{"compound": "Ga3Al3As4P2", "space_group": "P1, triclinic", "method": "GGA-PBEsol", "compression modulus [GPa]": 76}
{"compound": "alpha-TiNI", "space_group": "Pmmn", "system": "sheet, 1 layer", "method": "PBE+D3(BJ)", "E_f [eV per atom]": -1.30}
{"compound": "SrSnP(100) surface", "space_group": "P4/nmm, tetragonal", "system": "4.3 Å thick layer", "method": "revPBE", "remark": "doubtful: it includes the strain energy of another functional's geometry", "surface energy [J/m²]": 0.63}
{"compound": "GaAl2N3(11-20) surface", "space_group": "P3m1, trigonal", "system": "9.4 Å thick layer", "method": "GGA-PBE", "calculated band gap [eV]": 2.28, "lab value": "GaAl2N3 (alloy, P63mc): band gap 4.87 eV (film, optical transmittance and reflectance)"}